Simulation summary

1. Cd2MgZn3O6 (P1): DFT-r2SCAN volume 13.3 Å³/atom
2. elpasolite ScNaRb$_{2}$F$_{6}$: DFT-PBEsol volume 15.8 Å³/atom
3. beta-trigermanium tetranitride (P6$_{3}$/m): DFT-PBEsol volume 12.4 Å³/atom
4. hexagonal-diamond Ge (P63/mmc): DFT-PBEsol volume 22.9 Å³/atom; vs experiment: Ge (Fd-3m): volume = 22.63 Å³/atom (diffraction)